Simulation summary

Crystal, Space group, Case, Functional, Remark, Result, experiment
LiAgO, P-42m, -, optB86b-vdW, -, theoretical max. energy gap near EF 0.849 eV; theoretical E_gap (HOMO-LUMO) 0.849 eV, -
cubic BaF2, No. 225, "lead substituting for barium (PbBa), 1 in 8", LAK, -, theoretical max. energy gap near EF 6.139 eV; theoretical E_gap (HOMO-LUMO) 6.139 eV, "undoped BaF2 (cubic fluorite, Fm-3m): band gap 11.0 eV"
cubic SnBaO3, -, "neutral oxygen interstitial (O_i), 40-atom cell", HSE06@PBE, -, theoretical max. energy gap near EF 2.297 eV; theoretical E_gap (HOMO-LUMO) 2.297 eV, "undoped SnBaO3 (perovskite, Pm-3m): band gap 3.1 eV"
ZnMg4HgS4Se2, No. 8, "bismuth substituting for sulfur (BiS) (site 1 of 4), 1 in 8", HSEsol, doubtful, theoretical max. energy gap near EF 0.713 eV, -
ScGe2SbTe5, No. 156, "neutral germanium-site vacancy (VGe) (site 2 of 2), 36-atom cell", LDA, -, theoretical max. energy gap near EF 0.335 eV; theoretical E_gap (HOMO-LUMO) 0.000 eV, -
Zn2SSe, Cm, "neutral S vacancy (site 1 of 3), 36-atom cell", GGA-PBEsol, -, theoretical max. energy gap near EF 1.864 eV; theoretical E_gap (HOMO-LUMO) 1.864 eV, -
SnAg2BaS4, No. 23, "antimony substituting for tin (SbSn), 1 in 4", GGA-PBEsol, -, theoretical max. energy gap near EF 0.357 eV; theoretical E_gap (HOMO-LUMO) 0.000 eV, "undoped SnAg2BaS4 (orthorhombic, I222): band gap 1.88 eV (single crystal)"
GaP, I-4m2, "Sn substituting for Ga, under +2.4% of biaxial strain in the (001) plane, 12.5% Sn", GGA-PBEsol, -, theoretical max. energy gap near EF 0.770 eV; theoretical E_gap (HOMO-LUMO) 0.000 eV, "undoped GaP (zincblende, F-43m): band gap 2.27 eV (300 K)"
ZrLi8O6, No. 148, "nitrogen substituting for oxygen (NO), 16.7% N", HSE06@PBE, -, theoretical max. energy gap near EF 3.356 eV; theoretical E_gap (HOMO-LUMO) 1.982 eV; net spin magnetic moment per cell 1 μ_B; largest on-site spin moment 0.262 μ_B, -
CdZn4Te5, Cm, "neutral Cd-on-Zn antisite (site 3 of 4), 30-atom cell", HSE06@PBE, -, theoretical max. energy gap near EF 1.811 eV; theoretical E_gap (HOMO-LUMO) 1.811 eV, -
chalcopyrite-type ZnGeP2, -, -, PBE+D3(BJ), -, theoretical max. energy gap near EF 1.145 eV; theoretical E_gap (HOMO-LUMO) 1.145 eV, band gap 2.2 eV
Ta2ScYO8, No. 3, "neutral oxygen-site vacancy (VO) (next to 2 Ta and 1 Y), 24-atom cell", PBE0, -, theoretical max. energy gap near EF 3.084 eV; theoretical E_gap (HOMO-LUMO) 2.932 eV, -
MgTe, No. 139, "antimony substituting for magnesium (SbMg), under +1.5% of biaxial strain in the (001) plane, 12.5% Sb", HSE, -, theoretical max. energy gap near EF 0.574 eV; theoretical E_gap (HOMO-LUMO) 0.000 eV, undoped MgTe (phase not stated): band gap 3.49 eV
ZnCdO2, No. 156, -, HSE, -, theoretical max. energy gap near EF 0.959 eV; theoretical E_gap (HOMO-LUMO) 0.959 eV, -
MoSeTe, No. 187, -, RPBE, -, theoretical max. energy gap near EF 0.565 eV; theoretical E_gap (HOMO-LUMO) 0.565 eV, -
Sb2Se2Te, -, "silicon substituting for antimony (SiSb) (next to 6 Se) in a sheet, under -1.6% of biaxial strain in its plane, 7.14% Si", HSE, "doubtful: differences from other cells or methods may come from unequal k-meshes, smearings or other settings", theoretical max. energy gap near EF 0.379 eV; theoretical E_gap (HOMO-LUMO) 0.379 eV; net spin magnetic moment per cell 1 μ_B; largest on-site spin moment 0.168 μ_B, -
Ga7P4Sb3, No. 1, "tellurium substituting for antimony (TeSb) (site 3 of 3), 1 in 6", r²SCAN, -, theoretical max. energy gap near EF 0.544 eV; theoretical E_gap (HOMO-LUMO) 0.000 eV, -
AlGa3In2N6, No. 6, "neutral indium-on-gallium antisite defect (InGa) (site 1 of 3), 24-atom cell", GGA-PBE, -, theoretical max. energy gap near EF 0.533 eV; theoretical E_gap (HOMO-LUMO) 0.533 eV, -
3R-MoSSe, No. 160, -, PBE+D3(BJ), -, theoretical max. energy gap near EF 0.688 eV; theoretical E_gap (HOMO-LUMO) 0.688 eV, "MoSSe (Janus 1H monolayer, P3m1): optical gap 1.75 eV (monolayer, 77 K, photoluminescence)"
Sr2H3I, No. 164, "neutral copper interstitial (Cu_i), 24-atom cell", HSE, -, theoretical max. energy gap near EF 2.706 eV; theoretical E_gap (HOMO-LUMO) 0.000 eV, -
InScN2, No. 25, "carbon substituting for nitrogen (CN) (site 5 of 6), 16.7% C", PBE0, -, theoretical max. energy gap near EF 0.962 eV; theoretical E_gap (HOMO-LUMO) 0.000 eV, -
InSb3S6, No. 8, "neutral sulfur-site vacancy (VS) (site 1 of 6), 30-atom cell", HSE06@PBE, "doubtful: the step to a band edge, which was taken from another method's bands, may not hold here", theoretical max. energy gap near EF 0.546 eV; theoretical E_gap (HOMO-LUMO) 0.546 eV, -
ZrHfO4, No. 11, -, HSE06@PBE, -, theoretical max. energy gap near EF 6.255 eV; theoretical E_gap (HOMO-LUMO) 6.255 eV, -
CdZnW2O8, P2, "neutral H interstitial, 24-atom cell", HSE06@PBE, -, theoretical max. energy gap near EF 3.283 eV; theoretical E_gap (HOMO-LUMO) 1.283 eV; net spin magnetic moment per cell 1 μ_B; largest on-site spin moment 0.637 μ_B, -
GaInSeTe, -, freestanding sheet, HSE, -, theoretical max. energy gap near EF 2.234 eV; theoretical E_gap (HOMO-LUMO) 2.234 eV, -
Ga4Se3S, -, "neutral sulfur-site vacancy (VS) in a sheet, 32-atom cell", r²SCAN, -, theoretical max. energy gap near EF 1.190 eV; theoretical E_gap (HOMO-LUMO) 1.190 eV, -
GeSi2O6, No. 5, -, HSE06@PBE, -, theoretical max. energy gap near EF 6.493 eV; theoretical E_gap (HOMO-LUMO) 6.493 eV, -
AlGaO3, No. 155, "nitrogen substituting for oxygen (NO) (site 2 of 2), 16.7% N", HSE06@PBE, -, theoretical max. energy gap near EF 2.149 eV; theoretical E_gap (HOMO-LUMO) 1.778 eV; net spin magnetic moment per cell 1 μ_B; largest on-site spin moment 0.273 μ_B, "AlGaO3 (alloy, R-3c): band gap 6.45 eV (film, XPS energy-loss onset)"
HfSnO4, No. 65, "neutral hafnium-site vacancy (VHf), 24-atom cell", r²SCAN, -, theoretical max. energy gap near EF 2.665 eV; theoretical E_gap (HOMO-LUMO) 0.000 eV, -
cubic InAs, No. 216, "neutral arsenic-site vacancy (VAs), 32-atom cell", PBE+D3, -, theoretical max. energy gap near EF 0.351 eV; theoretical E_gap (HOMO-LUMO) 0.000 eV, undoped InAs (F-43m): band gap 0.36 eV
SrMg2Bi2, P-3m1, -, HSE06@PBE, -, theoretical max. energy gap near EF 1.121 eV; theoretical E_gap (HOMO-LUMO) 1.121 eV, -
GeO2, C2, "Sb substituting for Ge (site 2 of 3), 1 in 8", HSE06@PBE, -, theoretical max. energy gap near EF 1.972 eV; theoretical E_gap (HOMO-LUMO) 1.565 eV; net spin magnetic moment per cell 1 μ_B; largest on-site spin moment 0.186 μ_B, undoped GeO2 (amorphous): optical gap 5.63 eV